First-principles data

Compound; Symmetry; System; Functional; Remark; Volume [A^3/atom]; experiment
CdMg3S4; P-43m; -; revPBE+D3(BJ); -; 22.8; -
ZrHfO4; I4_1/a; -; r2SCAN; -; 11.1; -
InF3; P-3m1; at 12 GPa; PBEsol; -; 11.6; InF3 (R-3c) at ambient pressure: volume = 15.19 Å³/atom (diffraction)
gray tin (Sn); -; -; PBE; -; 36.5; volume = 34.19 Å³/atom (diffraction)
Sn2Fe; Fmmm; +2% uniaxial strain along [001]; PBEsol; -; 18.4; unstrained Sn2Fe (I4/mcm): volume = 18.92 Å³/atom (295 K, diffraction)
MoTaN2; P-6; +3% uniaxial strain along [11-20]; PBEsol; -; 11.1; -
Ga6As5Sb; Cm; -; WC; -; 24.0; -
Hf2CSe2; I4/mmm; -; r2SCAN+D3(BJ); -; 22.2; -
ScBiO3; P4mm; at 8 GPa; PBEsol; -; 13.1; ScBiO3 (C2) at ambient pressure: volume = 13.73 Å³/atom (diffraction)
Li8GeO6; P6_3cm; +3% uniaxial strain along [1-100]; rigid-ion Morse (force field); -; 9.7; unstrained Li8GeO6 (P63cm): volume = 9.37 Å³/atom (diffraction)
W7Mo; P-4m2; -; PBEsol; -; 15.9; -
trigonal Te; P3_221; +1.6% uniaxial strain along [1-100]; PBEsol+D3; -; 31.1; unstrained Te (P3121): volume = 33.99 Å³/atom (diffraction)
Ge2Bi2Te5; Cm; +1.6% biaxial strain in the (001) plane; LDA; -; 31.8; -
Mn2STe; R-3m; -2.4% uniaxial strain along [0001]; PET-OMat-S (machine-learned potential); -; 18.9; -
GeTiO3; P4mm; -; PBE; -; 13.2; -
Sr3VMnO8; R3m; +2% biaxial strain in the (0001) plane; PBEsol; -; 14.1; -
ScGaN2; R-3m; -; PET-OMAD-S (machine-learned potential); -; 10.3; -
RbH8GaN4; P4/n; -; PBEsol; -; 9.8; -
Pb2SSe; R-3m; +3% uniaxial strain along [0001]; PBE; -; 28.7; -
Al6P4SbAs; Cm; -; PBEsol; -; 22.1; -
Cd3Zn2S3Se2; R3m; -; PET-OMAD-S (machine-learned potential); -; 23.8; -
monoclinic InSe; C2/m; -; PBE+D3; doubtful: it relaxed to a cell whose proportions differ from the given one's by over 8%; 27.7; -
stannite ZnCu2GeSe4; I-42m; -; PET-OMat-S (machine-learned potential); -; 22.5; volume = 21.73 Å³/atom (diffraction)
CdLa2Ge; Amm2; -; PBE; -; 29.5; -